GdTa4C5 (R-3m) (compare: mixture) was studied in DFT-PBEsol, where its PBEsol equilibrium volume equals 11.71 Å3/atom, its PBEsol formation energy equals -0.610 eV per atom and its maximum atomic moment m_max at the PBEsol level equals 6.79 μB. Within DFT-PBEsol, Li4Pd (I4/m) (compare: elements) is found to have a PBEsol equilibrium volume of 15.04 Å3/atom and a PBEsol formation energy of -0.207 eV per atom. Measurements on NaSbF6 (Fm-3m) find a volume of 17.13 Å³/atom (diffraction) and a formation enthalpy of -2060 kJ/mol, or -2.669 eV/atom (298 K). Within DFT-PBEsol, NaSbF6 (R-3) (compare: elements) is found to have a PBEsol equilibrium volume of 17.22 Å3/atom and a PBEsol formation energy of -2.514 eV per atom. In the lab, Ti3O5 (Cmcm) shows a volume of 10.77 Å³/atom (diffraction). In the lab, Ti3O5 (α) shows a formation enthalpy of -2459.1 kJ/mol (single crystal, 298.15 K). Ti3O5 (C2/m) (compare: mixture) was studied in DFT-PBEsol, where its PBEsol equilibrium volume equals 10.46 Å3/atom and its PBEsol formation energy equals -3.049 eV per atom.